GGA-PBEsol run on alpha-cristobalite SiO2 finished: theoretical band gap = 5.59 eV; vs lab value: SiO2 (quartz, P3121): band gap = 9.0 eV (approximate)
HSE03 run on BaGd2PdO5 (P4/mbm, No. 127), (101) slab, thickness t = 8.7 Å finished: theoretical band gap = 2.04 eV
PBEsol+DMFT run on LaNiGeN (P4/nmm, No. 129), (100) slab, thickness t = 3.8 Å finished: theoretical band gap = 0.00 eV
r2SCAN meta-GGA run on IrAg2CuAl4 (P3m1), (11-20) surface, 10.5 Å film finished: theoretical band gap = 0.00 eV
mTASK run on HfAuCuIn (F-43m, No. 216) finished: theoretical band gap = 0.00 eV
r2SCAN+SOC run on Pt2Te (P6_3/mmc, No. 194), (11-20) slab, thickness t = 7.8 Å finished: theoretical band gap = 0.00 eV
HSE06 hybrid DFT run on Au2Ag (Cmcm, No. 63) finished: theoretical band gap = 0.00 eV
HSE06 hybrid DFT run on Pd2AuSn4 (R-3m, No. 166), (10-11) slab, thickness t = 7.5 Å finished: theoretical band gap = 0.00 eV
HSE12s run on NiCu2 (P-3m1, No. 164), (0001) slab, thickness t = 12.2 Å finished: theoretical band gap = 0.00 eV
HSE06 hybrid DFT run on Ca3PdZn8 (C2/m, No. 12) finished: theoretical band gap = 0.00 eV
QSGW run on K2MgZrSe3S (Pm, No. 6) finished: theoretical band gap = 2.45 eV
rev-vdW-DF2 run on V3Se2 (I4/mmm, No. 139) (remark: doubtful: it relaxed to a cell whose proportions differ from the given one's by over 8%) finished: theoretical band gap = 0.00 eV
GGA-PBEsol run on CsKC2N10O4 (P1, No. 1) finished: theoretical band gap = 2.73 eV
HISS+SOC run on LaHCl2 (R3m, No. 160) finished: theoretical band gap = 6.29 eV
HSE06 hybrid DFT run on Ti3SiC, (001) slab, with a thickness of about 12 Å, orientation given in the ordered crystal's own axes finished: theoretical band gap = 0.00 eV
HSE06 hybrid DFT run on ZnInGa (C2/m, No. 12) finished: theoretical band gap = 0.00 eV
N12-SX run on LaZnPO (P4/nmm, No. 129) finished: theoretical band gap = 1.46 eV; vs lab value: band gap = 1.5 eV (approximate)
HSE06 hybrid DFT run on ZrRhAg2 (I4/mmm), (100) surface, 3.8 Å film finished: theoretical band gap = 0.00 eV
HSE06 hybrid DFT run on In3GaP4 (I-42m, No. 121), (100) slab, thickness t = 5.8 Å finished: theoretical band gap = 1.54 eV; vs lab value: In0.75Ga0.25P (P63mc): band gap = 1.6 eV (nanostructure, 10 K, photoluminescence assigned to band-to-band emission)
r2SCAN meta-GGA run on Fe2Ni (Pnma, No. 62) finished: theoretical band gap = 0.00 eV
SG4 run on Pb7S5Se2 (P-1, No. 2), (110) slab, thickness t = 8.2 Å finished: theoretical band gap = 1.13 eV
HSE06 hybrid DFT run on Ag4MnCoAl2S8 (C2, No. 5) finished: theoretical band gap = 0.00 eV
vdW-DF2 run on Nb2WMo2S10 (Cm, No. 8), ultrathin sheet, thickness 1 layer finished: theoretical band gap = 0.00 eV
BEEF-vdW run on Hf2RuRh (Fm-3m, No. 225), (110) slab, thickness t = 4.6 Å finished: theoretical band gap = 0.00 eV